Compound  Space group  System  Functional  Remark  Total (electronic + ionic) dielectric constant  observed
Al₃InN₄  P3m1  -  PBEsol  -  9.8  -
B2 CsF  -  -  PBEsol  -  19.1  CsF (NaCl structure, Fm-3m): static permittivity = 8.22 (350 K)
MgHgS₂  P6₃mc  -  PBEsol  doubtful  12.2  -
Zn₂CdTe₃  P3m1  -  PBE  doubtful  12.5  -
SiS₂  P4₂/nmc  -  PBE+D3(BJ)  -  7.8  -
calcite CaCO₃  -  at 2 GPa  PBEsol  -  9.2  CaCO3 (calcite, R-3c) at ambient pressure: static permittivity = 8.2
LuOF  R-3m  -  PBEsol  -  13.2  -
GeSiO₄  Cmmm  (001) biaxial strain, ε = +3%  r2SCAN  -  15.7  -
3R-MoS2  R3m  +0.5% biaxial strain in the (0001) plane  PBE+D3(BJ)  -  13.3  unstrained MoS2 (2H, P63/mmc): static permittivity = 15.4 (in the basal plane, infrared reflectivity)
Al₂PAs  P-4m2  (001) biaxial strain, ε = +1.2%  PBE  -  11.1  -
Li4NCl  R-3m  -3% biaxial strain in the (0001) plane  PBEsol  -  8.8  -
KLiSe  P4/nmm  +1.6% uniaxial strain along [100], other dimensions held  PBEsol  -  8.6  -
BaSe₃  P-42₁m  -  PBEsol  doubtful  16.6  -
NbNaO₃  Amm2  -  PBEsol  -  217.0  NbNaO3 (Pbcm): static permittivity = 260 (298 K, at 1 kHz)
alpha-AlF3  R-3c  +3% biaxial strain in the (0001) plane, other dimensions held  PBEsol  -  4.9  unstrained AlF3 (R-3c): static permittivity = 6
TiSiO₄  Cmmm  -  PBEsol  doubtful  105.1  Ti0.5Si0.5O2 (alloy): static permittivity = 23 (sol-gel film calcined at 600 C, 0.5 kHz to 13 MHz, approximate)
B1 AlN  -  -  PBE  -  19.6  AlN (phase not stated): static permittivity = 9 (gate dielectric)
Al₃GaN₄  Pm  (010) biaxial strain, ε = -1%  r2SCAN  -  8.4  -
4H-ZnS  P6₃mc  -  PBEsol  -  8.9  ZnS (F-43m): static permittivity = 8.9 (300 K, oscillator fit to infrared reflectivity)
ScLuLa₂O₆  P-6m2  -  PBEsol  -  19.6  -
MgGaScO₄  R3m  -  PBEsol  -  15.1  -
AgLaO₂  R-3m  at 5 GPa  PBEsol  -  10.9  -
HfCl4  C2/c  -  PBE+D3(BJ)  -  5.7  -
rock salt CsI  -  -  PBEsol  -  5.5  CsI (Pm-3m): static permittivity = 6.31 (298 K, at 1.6 kHz)
Mg3ZnO4  Pm-3m  -  PBEsol  -  12.7  -
sphalerite ZnTe  -  (001) biaxial strain, ε = +1.5%  PBEsol  doubtful  11.7  unstrained ZnTe (zincblende, F-43m): static permittivity = 10.1 (single crystal, clamped)
rock salt ZnO  Fm-3m  [110]–[001] shear strain: +3%  PBE  -  30.5  unstrained ZnO (wurtzite, P63mc): static permittivity = 8.5 (averaged)
Zr₃HfO₈  P-42m  (110) biaxial strain, ε = -1%  PBEsol  -  50.6  -
Sc₂MgGeO₆  P2₁/c  -  r2SCAN  -  20.5  -
ZnMg₃S₃Se  Pmm2  (001) biaxial strain, ε = -2%  PBEsol  -  7.4  -
wurtzite AlP  -  [11-20]–[0001] shear strain: +3.38%  PBEsol  -  10.7  unstrained AlP (F-43m): static permittivity = 9.8 (300 K)
SnZnO₃  R3c  (0001) biaxial strain, ε = +3%  r2SCAN  -  19.7  -